VPd3 (space group Pm-3m)
functional: RPBE
remark: not the ground state
total magnetic moment per atom: 0.3 μ_B/atom

CoZnOS (space group P3m1)
functional: DFT (PBEsol)
total magnetic moment per atom: 0.7 μ_B/atom

CrBaSb2 (space group I4/mmm, #139), at 6 GPa
functional: LAK
total magnetic moment per atom: 0.0 μ_B/atom

Ba2ZnReO6 (space group Fm-3m)
functional: DFT (PBEsol)
total magnetic moment per atom: 0.1 μ_B/atom
observed: net moment = 0.024 μB/atom (roughly, the net moment of a canted ferromagnet, at 2 K, by SQUID magnetometry, on a polycrystal)

Ni2FeMn (space group Pmmm, #47), +1% biaxial strain in the (001) plane
functional: DFT (PBEsol)
total magnetic moment per atom: 0.0 μ_B/atom

Ni2Ir3FeSi3 (space group P3m1, #156)
functional: DFT (PBEsol)
total magnetic moment per atom: 0.2 μ_B/atom

Nb2VO7 (space group Cm, #8)
functional: PBE+U
total magnetic moment per atom: 0.1 μ_B/atom

antiperovskite RhFe3N (space group Pm-3m, #221), +1% biaxial strain in the (001) plane
functional: DFT (r2SCAN)
total magnetic moment per atom: 1.9 μ_B/atom
observed: unstrained RhFe3N (Pm-3m): saturation moment per atom = 1.66 μB (powder, saturation magnetisation)

In2Ni5As (space group Pbam, #55)
functional: DFT (PBE)
total magnetic moment per atom: 0.0 μ_B/atom

Fe17Eu2B3 (space group R-3m, #166)
functional: PBE+U
total magnetic moment per atom: 1.0 μ_B/atom

Ca3Ce3Sn2 (space group Pmmm)
functional: DFT (PBE)
total magnetic moment per atom: 0.5 μ_B/atom

H4MnO2Br2 (space group C2/m, #12)
functional: hybrid DFT (HSE06)
remark: not the ground state
total magnetic moment per atom: 0.6 μ_B/atom

Ni2Pt3Fe5 (space group P4/mmm, #123), at 10 GPa
functional: TPSS
total magnetic moment per atom: 1.6 μ_B/atom

Ni2Co4Ru (space group Cm, #8), +1.6% biaxial strain in the (010) plane
functional: DFT-LDA
total magnetic moment per atom: 1.0 μ_B/atom

NiSnPF (space group P4/mmm, #123), at 8 GPa
functional: DFT (PBEsol)
total magnetic moment per atom: 0.2 μ_B/atom

V2NaO5 (space group Cmcm, #63)
functional: PBE+U
total magnetic moment per atom: 0.1 μ_B/atom